Calculated properties

When orthorhombic OsB2 in Pmmn is calculated with RPBE, the lattice constant a is 2.899 Å, the b-axis lattice constant is 4.716 Å and the lattice constant c is 4.105 Å. As measured, it has a = 4.686, b = 2.873, c = 4.078 Å (orthorhombic OsB2 type, 300 K, Pmmn setting, powder XRD, on the paper's own axes). We ran DFT (LDA) on chalcopyrite CuInS2 in I-42d and found that its E_form is -0.53 eV atom⁻¹. As measured, CuInS2 (I-42d) has a formation enthalpy of -0.5744 eV/atom. When cubanite (CuFe2S3) in Pnma is calculated with r2SCAN+rVV10, the crystal cohesive energy is 4.41 eV atom⁻¹. When CaC2-type barium carbide is calculated with PET-MAD (a learned potential that was trained on r2SCAN), at its own relaxed structure and not DFT's, the E_form is -0.11 eV atom⁻¹. When BaC2 (I4/mmm) is measured, the formation enthalpy is -74.9 kJ/mol, or -0.259 eV/atom (298.15 K). When Na6Si3OS8 in P2_1/c is calculated with DFT (r2SCAN), the lattice constant a is 6.798 Å, the b-axis lattice constant is 14.330 Å, the lattice constant c is 17.489 Å and the lattice parameter β is 112.23 degrees. We ran vdW-DF2 on α-FeP4 in P21/c and found that its calculated smallest direct gap is 0.82 eV. As measured, it has a band gap of 0.32 eV (monoclinic, 300 K, thermal gap, twice the resistivity activation energy, resistivity vs temperature). We ran r2SCAN0 on LiCa3OsO6 in R-3c and found that its lattice constant a is 9.219 Å and its lattice constant c is 10.687 Å. When it is measured, a = 9.274, c = 10.78 Å (290 K, diffraction). When L10 iron platinum is calculated with rev-vdW-DF2, the mean atomic volume is 13.7 Å³/atom. As measured, it has a volume of 13.80 Å³/atom (diffraction). When LiBa4Ta3O12 in P6_3mc is calculated with BLYP (remark: of the electrons alone, at long wavelengths), the optical index n is 2.12 and the birefringence is 0.0744. We ran DFT-PBE on Mn3Ta2O8 in I4_1/a and found that its spin moment of manganese is 4.09 μ_B. When spinel-type potassium tetracyanozincate is calculated with rev-vdW-DF2, the bulk modulus K is 19 GPa. When K3B6O10Br in R3m is calculated with SCAN, the E_form is -2.56 eV atom⁻¹. We ran PBE0 on LaVI5O16 in P2_1/c and found that its E_form is -0.93 eV atom⁻¹. When VAu2 in Cmcm is calculated with AM05, the E_form is -0.03 eV atom⁻¹. We ran HSE06, corrected for spin-orbit coupling on beta-silver telluride and found that its E_form is -0.15 eV atom⁻¹. When Ag2Te (P21/c) is measured, the formation enthalpy is -37.24 kJ/mol, or -0.1287 eV/atom. When CaC2-type lutetium dicarbide is calculated with PET-OMATPES (a learned potential that was trained on r2SCAN), at its own relaxed structure and not DFT's, the mean atomic volume is 12.7 Å³/atom. We ran DFT-PBEsol on SrCu2O2 in I4_1/amd and found that its mean atomic volume is 14.3 Å³/atom. When Ba2InSbSe5 in Cmc21 is calculated with vdW-DF2, the lattice constant a is 4.466 Å, the b-axis lattice constant is 19.860 Å and the lattice constant c is 13.646 Å. Experiment gives Ba2InSbSe5 (Cmc21) a = 4.305, b = 18.968, c = 13.034 Å (153 K, X-ray diffraction, on the paper's own axes). We ran r2SCAN+rVV10 on erbium orthoferrite in Pnma (remark: 4f moments left out) and found that its spin moment of iron is 3.79 μ_B. Experimentally, ErFeO3 (Pnma) has an ordered moment of 4.6 μB (for Fe, 43 K). We ran LAK on mercury indium selenide in I-4 and found that its E_form is -0.58 eV atom⁻¹. We ran hybrid DFT (HSE06) on CsTmCdTe3 in Cmcm and found that its E_form is -1.25 eV atom⁻¹. When rock salt zirconium carbide is calculated with PBE0, the mean atomic volume is 12.9 Å³/atom. Measurements on it find a volume of 12.98 Å³/atom (298 K, diffraction). We ran BLYP on Pd3Si in Pnma and found that its lattice constant a is 5.969 Å, its b-axis lattice constant is 7.742 Å and its lattice constant c is 5.470 Å. As measured, Pd3Si (Pnma) has a = 5.735, b = 7.555, c = 5.26 Å (diffraction, on the paper's own axes). When pyrite-type osmium diselenide is calculated with BEEF-vdW, the calculated band gap Eg is 0.00 eV.